Simulation summary

According to PBEsol, PtNi4 (C2/m) has a cell volume per atom of 11.5 Å³ per atom.
According to rev-vdW-DF2, SnGeSeTe (R3m, no. 160) has an electron band mass of 0.28 m0.
At the LDA level, PtFeMn (P3m1, no. 156) shows an a-axis length of 2.563 angstrom, a c lattice constant of 6.172 angstrom, a ρ of 14.47 g/cc, a mean nearest-neighbor separation of 2.395 angstrom and a minimum atomic pair distance r_min of 2.311 angstrom.
At the PBEsol level, a (001)-oriented OsSbS surface (P2_1/c, no. 14) (thickness t = 5.8 Å) shows a calculated E_gap of 0.00 eV. In the lab, bulk OsSbS (P21/c) shows a band gap of 1.2 eV (thermal gap, from data above 700 K, resistivity vs temperature).
At the MACE-MPA-0 (machine-learned potential) level, Zn4Hg4S4TeSe3 (P3m1) shows a cell volume per atom of 26.1 Å³ per atom.
According to PBE, a neutral vacant ruthenium site in Ru3Sb (Pm-3m, no. 221) (Sb-rich environment, 32 atoms per supercell) (remark: doubtful: it includes the strain energy of another functional's geometry) has a defect formation enthalpy ΔH_f of 0.62 eV.
At the r²SCAN level, Mn substituting for Ru in Ru2Pt (Immm) (1 in 18) shows a D(E) averaged from about 0.4 eV below to about 0.4 eV above E_F of 0.854 states/eV per atom, a near-E_F spin polarization of -0.53 %, a net spin magnetisation per cell of 0.724 μB and a maximum site-projected spin moment of 3.523 μB.
At the LDA level, the (11-20) surface of MgSnSSe (R3m) (3.9 Å film) shows an electron affinity χ of 3.21 eV.
At the MACE-MPA-0 (machine-learned potential) level, rutile-type CaBr2 (P4_2/mnm, no. 136) shows a cell volume per atom of 34.7 Å³ per atom. In experiments on CaBr2 (Pnnm), the volume is 32.74 Å³/atom (diffraction).
According to r²SCAN, a neutral Al vacancy (site 2 of 2) in AlBN2 (R3m) (32-atom cell) has an average outward relaxation of the first-neighbor shell around the defect of 0.114 angstrom and a greatest distance moved by any host atom of 0.154 angstrom.
According to r²SCAN, Nb3Ta3C4N2 (Pm, no. 6) has a ρ of 10.39 g/cc, a mean nearest-neighbor separation of 2.119 angstrom, an a-axis length of 5.376 angstrom, a b-axis length of 2.957 angstrom, a c lattice constant of 9.022 angstrom and an angle between the a and c axes of the conventional cell of 90.01 deg.
According to PBEsol, a neutral silver vacancy in face-centered cubic Ag (27 atoms/cell) has an average outward relaxation of the first-neighbor shell around the defect of -0.032 angstrom and a greatest distance moved by any host atom of 0.032 angstrom.
At the r²SCAN level, Ta4CN (P21/m) shows a calculated E_gap of 0.00 eV.
According to PBEsol, CdZnNa4S4 (I222, no. 23) (remark: doubtful: the cell and its end members may not have kept one structure) has an energy relative to the composition-weighted average of Na2ZnS2 and Na2CdS2 in their Ibam forms of 5.842 meV per atom.
At the PBE level, a (10-11)-oriented hexagonal Ag2O surface (thickness t = 12.1 Å) shows a surface formation energy of 0.51 J/m2.
According to rev-vdW-DF2, a sheet of InSbSeTe2 (R3m) (2 layers) has a mean nearest-neighbor separation of 2.949 angstrom, a vertical distance between the top and bottom atoms of 16.67 angstrom and a mean layer spacing of 9.833 angstrom.